Calculated properties

Au4Sr2Ge3Si (P-4m2) | r2SCAN (remark: metallic, and in good metals electrons carry most of the heat) | Pugh ratio (K/G): 3.22 | speed of sound (longitudinal): 3.50 km/s | vt: 1.64 km/s | Debye velocity: 1.85 km/s | θ_Debye: 199 K | amorphous limit of the lattice thermal conductivity: 0.49 W/(m K)
NbSr5N5 (Pbcm) | r2SCAN | Pugh ratio (K/G): 2.13 | speed of sound (longitudinal): 5.19 km/s | vt: 2.79 km/s | Debye velocity: 3.11 km/s | θ_Debye: 347 K | amorphous limit of the lattice thermal conductivity: 0.84 W/(m K)
aminopyrine (C13H17N3O) (Cc) | r²SCAN+rVV10 | Pugh ratio (K/G): 2.10 | speed of sound (longitudinal): 3.84 km/s | vt: 2.07 km/s | Debye velocity: 2.31 km/s | θ_Debye: 339 K | amorphous limit of the lattice thermal conductivity: 1.1 W/(m K)
C12H10Br2N2 (P21/c) | r²SCAN+rVV10 | Pugh ratio (K/G): 2.57 | speed of sound (longitudinal): 3.13 km/s | vt: 1.59 km/s | Debye velocity: 1.78 km/s | θ_Debye: 240 K | amorphous limit of the lattice thermal conductivity: 0.72 W/(m K)
MgCa2S3 (Immm) | r2SCAN | Pugh ratio (K/G): 1.48 | speed of sound (longitudinal): 6.92 km/s | vt: 4.12 km/s | Debye velocity: 4.57 km/s | θ_Debye: 490 K | amorphous limit of the lattice thermal conductivity: 1.1 W/(m K)
LiB13C2 (Imma) | r2SCAN | Pugh ratio (K/G): 2.36 | speed of sound (longitudinal): 11.8 km/s | vt: 6.15 km/s | Debye velocity: 6.88 km/s | θ_Debye: 1038 K | amorphous limit of the lattice thermal conductivity: 3.4 W/(m K)
AlPd12Hf3 (P4/mmm) | r2SCAN (remark: metallic, and in good metals electrons carry most of the heat) | Pugh ratio (K/G): 2.16 | speed of sound (longitudinal): 5.00 km/s | vt: 2.68 km/s | Debye velocity: 2.99 km/s | θ_Debye: 357 K | amorphous limit of the lattice thermal conductivity: 0.93 W/(m K)
NiCoGd3 (C2/m) | r2SCAN (remark: metallic, and in good metals electrons carry most of the heat) | Pugh ratio (K/G): 2.36 | speed of sound (longitudinal): 3.06 km/s | vt: 1.59 km/s | Debye velocity: 1.78 km/s | θ_Debye: 186 K | amorphous limit of the lattice thermal conductivity: 0.43 W/(m K)
cadmium selenide (CdSe) (R3m) | r²SCAN+rVV10 | Pugh ratio (K/G): 3.81 | speed of sound (longitudinal): 3.61 km/s | vt: 1.59 km/s | Debye velocity: 1.80 km/s | θ_Debye: 175 K | amorphous limit of the lattice thermal conductivity: 0.41 W/(m K) [experiment: CdSe (P63mc): longitudinal speed of sound = 3.68 km/s (polycrystal, 295 K, ultrasonic pulse-echo), transverse speed of sound = 1.622 km/s (polycrystal, 295 K, ultrasonic pulse-echo), mean speed of sound = 1.831 km/s (polycrystal, 295 K, ultrasonic pulse-echo), Debye temperature = 181 K]
Sr2CuAg2 (C2/m) | r2SCAN (remark: metallic, and in good metals electrons carry most of the heat) | Pugh ratio (K/G): 2.13 | speed of sound (longitudinal): 3.20 km/s | vt: 1.72 km/s | Debye velocity: 1.92 km/s | θ_Debye: 190 K | amorphous limit of the lattice thermal conductivity: 0.41 W/(m K)
Sc6CSe3S2 (C2/m) | r2SCAN (remark: metallic, and in good metals electrons carry most of the heat) | Pugh ratio (K/G): 1.47 | speed of sound (longitudinal): 6.50 km/s | vt: 3.88 km/s | Debye velocity: 4.29 km/s | θ_Debye: 486 K | amorphous limit of the lattice thermal conductivity: 1.1 W/(m K)
SrMnNiAs2 (I-4m2) | r2SCAN (remark: metallic, and in good metals electrons carry most of the heat) | Pugh ratio (K/G): 2.17 | speed of sound (longitudinal): 4.05 km/s | vt: 2.16 km/s | Debye velocity: 2.41 km/s | θ_Debye: 266 K | amorphous limit of the lattice thermal conductivity: 0.64 W/(m K)